First-principles data

| Formula | Space group | System | Functional | Remark | Result | lab value |
|---|---|---|---|---|---|---|
| cubic TaAlCu₄ | F4̄3m, no. 216 | - | HSE06 | - | lowest zone-centre optic mode frequency (negative when imaginary) 62.71 1/cm | - |
| tetragonal Lu₃O₄Br | P4/mmm, no. 123 | in the unit cell of La₃O₄Br | r2SCAN | - | ⟨dNN⟩ 2.443 Å; mean distance between the Lu site and its first-shell neighbors 2.326 Å | - |
| cubic aluminum vanadate (AlVO₄) | F4̄3m, no. 216 | (001) in-plane biaxial strain of +2% | LDA | - | elastic strain energy 3.541 meV/atom; mean in-plane normal stress in the tension-positive convention 1.384 GPa | - |
| hexagonal HfNbCGa | P6₃mc, no. 186 | - | r2SCAN | - | mass per unit volume 9.639 g/cc; ⟨dNN⟩ 2.374 Å; cell length a 3.188 Å; lattice constant c 13.82 Å; average Ga-site bond length (12 nearest neighbors) 3.030 Å | - |
| Ca2PdPtH8 | C2/m | - | PBEsol | - | isotropic aggregate VP 3.743 km s⁻¹; vt (polycrystal) 1.897 km s⁻¹; Debye temperature from elastic constants 290.4 K | - |
| AuAgIn3Sn | Pmm2 | at 3 GPa | GAM | - | V/N 25.7 Å³ per atom | - |
| monoclinic ordered HfTa₀.₅Nb₀.₅C₂ | P2/m, no. 10 | - | PBEsol | - | lowest zone-centre optic mode frequency (negative when imaginary) 127.9 1/cm; λep 0.527; conduction-electron mean free path at 300 K 6.444 nm | - |
| tetragonal Y₂ZnAl | P4/mmm, no. 123 | - | r2SCAN | - | DOS within ~0.2 eV of EF 0.515 states/eV per atom; mean carrier speed at the Fermi energy 4.103 10⁵ m/s; Drude plasma energy ħω_p averaged over directions 3.570 eV; ħω_p,ab 3.684 eV; free-carrier plasma energy in the c direction 3.329 eV; orientationally averaged ρλ figure of merit 19.65 10⁻¹⁶ Ω m² | - |
| tetragonal CaRh₄P₃ | P4/mmm, no. 123 | - | r2SCAN+SOC | - | DOS within ~0.2 eV of EF 0.345 states/eV per atom | - |
| α-silver gallium oxide | - | -2% [0001] uniaxial strain | r2SCAN | without LO-TO splitting | highest phonon wavenumber at q = 0 (without LO–TO splitting) 698 1/cm | unstrained AgGaO2 (3-layer polytype, R-3m): highest zone-centre phonon 674 cm⁻¹ (powder, Raman) |
| hexagonal Zr₂NbN | P6₃/mmc, no. 194 | - | MS-PBEl | - | ΔEf -0.73 eV/atom | - |
| corundum-type vanadium sesquioxide | - | +0.8% [0001] uniaxial strain | PBEsol+DMFT | - | largest screened d-shell local moment in the paramagnetic phase 1.599 μB; max. d-shell μ_inst 2.054 μB; quasiparticle mass enhancement 4.755 | - |
| tetragonal TiRhZn | P4mm, no. 99 | - | PBEsol+DMFT | - | largest screened d-shell local moment in the paramagnetic phase 0.333 μB; max. d-shell μ_inst 1.677 μB; quasiparticle mass enhancement 1.285 | - |
| In3AlN3Sb | P3m1 | on the lattice of In3AlN3As | PBEsol | - | lowest zone-centre optic mode frequency (negative when imaginary) 30.44 1/cm | - |
| monoclinic PbMg₅Se₆ | C2/m, no. 12 | - | SevenNet-l3i5 (machine-learned potential) | - | ΔEf -1.07 eV/atom | - |
| orthorhombic Al₃Ni₂ | Immm, no. 71 | +2% (100) biaxial strain, out-of-plane dimension fixed | optB88-vdW | - | calculated band gap Eg 0.00 eV | - |